According to r2SCAN, monoclinic PTeSe (space group C2/m, No. 12) has a calculated Eg of 0.0 eV.
At the PBEsol+SOC level, trigonal LiRuF₆ (space group P312, No. 149) shows a calculated Eg of 1.0 eV.
According to HSE06, tetragonal SrCdAgSn₂ (space group I4̄m2, No. 119) has a calculated Eg of 0.0 eV.
At the HISS level, orthorhombic Ba₂Zn₄Al₂SiGe (space group Amm2, No. 38) shows a calculated Eg of 0.0 eV.
According to PBEsol+DMFT, monoclinic IrRu (space group C2/m, No. 12) has a calculated Eg of 0.0 eV.
According to EV93, rhombohedral GaSiP (space group R3m, No. 160) has a calculated Eg of 1.4 eV.
According to HISS, monoclinic HfTiS₃Se (space group Cm, No. 8) has a calculated Eg of 1.0 eV.
At the TASK level, rhombohedral P (space group R3̄m, No. 166) (at 2 GPa) shows a calculated Eg of 2.2 eV. When P (orthorhombic black phosphorus (A17), Cmce) at ambient pressure is measured, the band gap is 0.35 eV.